Calculated properties

Calculations on HfAuAl (space group #187) with PET-OMat-S (machine-learned potential) yield a frequency of the lowest Γ-point optical mode (negative values denote imaginary frequencies) of 76.55 cm⁻¹.
With HSE06, we obtain for wolframite indium niobate (at p = 4 GPa) an atomic volume of 11.8 Å3/atom. Experimentally, InNbO4 (P2/c) at ambient pressure has a volume of 11.96 Å³/atom (diffraction).
Calculations on Ca2FeAgO6 (space group #148) (constrained to the Sr2FeAgO6 lattice) with PBEsol+SOC yield a DOS near EF (about ±0.2 eV) of 0.484 states/eV per atom, a maximum site-projected spin moment of 2.405 Bohr magnetons and a largest absolute orbital contribution to an atom's magnetic moment of 0.013 Bohr magnetons.
With SevenNet-l3i5 (machine-learned potential), we obtain for BaLaAu2Sn2 (space group #12) (remark: doubtful: it relaxed to a cell whose proportions differ from the given one's by over 8%) an atomic volume of 29.7 Å3/atom.
With PET-MAD-S 1.6 (machine-learned potential), we obtain for BaMg2Zn2 (space group I4/mmm) an atomic volume of 25.8 Å3/atom.
Calculations on Cs3AuI2 (space group Immm) with PBEsol yield an atomic volume of 52.3 Å3/atom.
With GFN1-xTB (tight binding), we obtain for lead diselenide (space group #140) (-1.5% axial strain in the [100] direction) a frequency of the lowest Γ-point optical mode (negative values denote imaginary frequencies) of 28.70 cm⁻¹.
With PET-MAD-S 1.6 (machine-learned potential), we obtain for YScAs (space group P4/nmm) a C44 of 62.00 GPa, a Hill-averaged Poisson ratio of 0.201, a longitudinal wave speed cL in a polycrystal of 5.447 km s⁻¹, an isotropic aggregate VS of 3.333 km s⁻¹ and a θD from the mean sound velocity of 388.8 K.
With LDA (VWN), we obtain for Zr2CAs (space group #194) (constrained to the Ti2CAs lattice) a theoretical bandgap of 0.00 eV.
With r2SCAN, we obtain for SbTe3Se2 (space group #6) a DOS near EF (about ±0.4 eV) of 0.395 states/eV per atom and a maximum phonon frequency at Γ (simulation cell) of 188.9 cm⁻¹.
With r2SCAN, we obtain for CsK3AuCl3 (space group #221) (-1.5% biaxial strain parallel to (111)) a frequency of the lowest Γ-point optical mode (negative values denote imaginary frequencies) of 21.55 cm⁻¹, a one-third of the trace of the high-frequency dielectric tensor of 2.597, an orientationally averaged refractive index in the long-wavelength limit of 1.611 and a ne − no of 0.003.
With M06-SX, we obtain for YNi2P2 (space group #164) (constrained to the ScNi2P2 lattice) a DOS near EF (about ±0.2 eV) of 0.339 states/eV per atom.
With optB88-vdW, we obtain for HfSn2S6 (space group #148) (at p = 1.5 GPa) (remark: doubtful: the gap is so narrow that the bands may be crossed or inverted) a theoretical bandgap of 0.09 eV.
Calculations on BaAuAl6 (space group #123) with BLYP yield a DOS near EF (about ±0.2 eV) of 0.274 states/eV per atom.
Calculations on Au6BSn2 (space group Fm-3m) with HSE06 (remark: without LO-TO splitting) yield a highest phonon wavenumber at q = 0 (without LO–TO splitting) of 412 cm⁻¹.
Calculations on hexagonal La2O3 (space group P-3m1) (+1.5% uniaxial strain along [1-100]) with mBEEF yield an atomic volume of 16.4 Å3/atom. Measurements on unstrained La2O3 (Ia-3) find a volume of 18.62 Å³/atom (diffraction).
Calculations on Cs2KZrOF5 (space group #107) with evGW0@PBEsol yield a theoretical minimum vertical band gap of 7.826 eV.
Calculations on Cd3HgSSe3 (space group Pm) with PET-MAD-S 1.6 (machine-learned potential) yield an atomic volume of 28.2 Å3/atom.
Calculations on CdMn2SnO6 (space group #146) (constrained to the ZnMn2SnO6 lattice) with r2SCAN yield a mean distance to the closest neighbouring atom of 1.967 Å and an average distance from the Cd site to its 3 nearest neighbors of 2.169 Å.
Calculations on NbW3 (space group #71) with SevenNet-0 (machine-learned potential) yield a G_Hill of 51.51 GPa, a modulus of elasticity (Hill average) of 146.1 GPa, a Hill-averaged Poisson ratio of 0.418, a longitudinal wave speed cL in a polycrystal of 4.761 km s⁻¹, an isotropic aggregate VS of 1.789 km s⁻¹ and a θD from the mean sound velocity of 236.8 K.
Calculations on YScAl2O6 (space group #148) with PBEsol yield an atomic volume of 11.7 Å3/atom.
With r2SCAN+D3(BJ)-ATM, we obtain for BeAgAuGeO4 (space group #82) an E_form of -1.31 eV/atom.
Calculations on CaPt3Ga4 (space group P4/mmm) with LDA yield a DOS near EF (about ±0.2 eV) of 0.417 states/eV per atom.
Calculations on Pb3SnSe2S2 (space group C2/m) with PET-OMat-S (machine-learned potential) yield an atomic volume of 28.0 Å3/atom.